Calculated properties

Zn2SiO4 (space group I-42d) by DFT-LDA → volume 10.8 Å³/atom [lab value: Zn2SiO4 (R-3): volume = 12.46 Å³/atom (diffraction)]
Y2SeH4 (space group R-3m) by r2SCAN+D3(BJ) → volume 12.4 Å³/atom
tetragonal MgCdO2 (space group I-42d) by GGA-PBEsol → volume 13.9 Å³/atom
rhombohedral Sr2SeTe (space group R-3m) by r²SCAN → volume 34.2 Å³/atom
monoclinic Ba2H2BrCl3 (space group Pm) by N12 → volume 25.5 Å³/atom
orthorhombic Ca2ThTe4 (space group Cmmm) by r²SCAN → volume 37.3 Å³/atom
KCdI2Br (space group P4/mmm) by DFT-LDA → volume 36.5 Å³/atom
trigonal HfZrSe2Te2 (space group P-3m1), +1% (0001) biaxial strain by vdW-DF3-opt1 → volume 27.3 Å³/atom
Cs2K2TiTe4 (space group C222) by r²SCAN → volume 56.3 Å³/atom
cubic Hf3TaO (space group Pm-3m) by HSE → volume 17.5 Å³/atom
monoclinic CdPb2SnTe4 (space group P2/m) by DFT-LDA → volume 30.6 Å³/atom
BaVBiO6 (space group P312) by MS-PBEl → volume 16.2 Å³/atom